Computed values

1. ScAlCl6 (R-3): DFT (PBEsol) calculated widest gap near the Fermi level 2.954 eV, calculated gap between filled and empty levels 2.954 eV
2. Ca4SiIBr3 (P-43m): DFT (LDA) energy of formation -1.36 eV per atom
3. Sr2ZrPbO6 (P4/mbm): DFT (PBE) volume 14.7 Å³ per atom
4. MoW3Se2Te6 (Pmm2): rev-vdW-DF2 energy of mixing from Mo2SeTe3 and W2SeTe3 in the Pmm2 structure 4.850 meV/atom
5. ZnSiN2 (R3m), B substituting for Si, 1 in 7: DFT (LDA) (remark: doubtful: it includes the strain energy of another functional's geometry) substitution energy 1.17 eV
6. In2GaAsSb2 (Imm2), (010) surface, 11.4 Å film: DFT (r2SCAN) (remark: doubtful) density of states within about 0.2 eV of the Fermi level 0.414 states/eV per atom
7. Mg3ZnO4 (Cmmm), neutral V(O) defect (next to 4 Mg and 2 Zn), 32 atoms per supercell: DFT (PBE) mean outward shift of the defect site's first shell of neighbours -0.046 Å, largest shift of a host atom 0.307 Å
8. defect chalcopyrite cadmium gallium selenide, neutral V(Ga) defect (site 1 of 2), 35 atoms per supercell: PBE0@PBE (remark: doubtful) net spin moment of the cell 1 μB
9. CuTaO3 (R-3c), (11-20) surface, 5.2 Å film: DFT (PBEsol) surface energy 0.92 J/m²
10. Cu2ZnSnS4 (I-4): PET-OMAD-S+D3(BJ) (machine-learned potential) energy of formation -0.54 eV per atom [observed: formation enthalpy = -468 kJ/mol, or -0.606 eV per atom (at 298 K, by reaction calorimetry from simple sulphides)]
11. Mg4Se3Te (Cm), (010) surface, 4.3 Å film: SevenNet-l3i5+D3(BJ) (machine-learned potential) surface energy 0.51 J/m²
12. V5CrSi2 (P-4m2): DFT (PBEsol) density of states within about 0.4 eV of the Fermi level 1.123 states/eV per atom, energy of mixing from V3Si and Cr3Si in the Pm-3n structure -22.29 meV/atom
13. TaNb2WC2 (P3m1), neutral V(Ta) defect, 24-atom supercell, elemental reference states: DFT (LDA) (remark: doubtful: it includes the strain energy of another functional's geometry) defect formation energy 5.32 eV
14. rutile vanadium dioxide(100) surface, 6.8-Å-thick slab: DFT (PBEsol) density of states within about 0.2 eV of the Fermi level 0.428 states/eV per atom, spin polarisation near the Fermi level 75.88 %, largest spin moment on one atom 1.443 μB
15. cesium strontium bromide (CsSrBr3) (Pnma), (100) face, 4.2-Å-thick slab: HSE06@PBE calculated band gap 4.87 eV
16. Mg4CdSe5 (Cm), neutral V(Mg) defect (site 3 of 4), 30-atom supercell, elemental reference states: DFT (PBE) defect formation energy 5.08 eV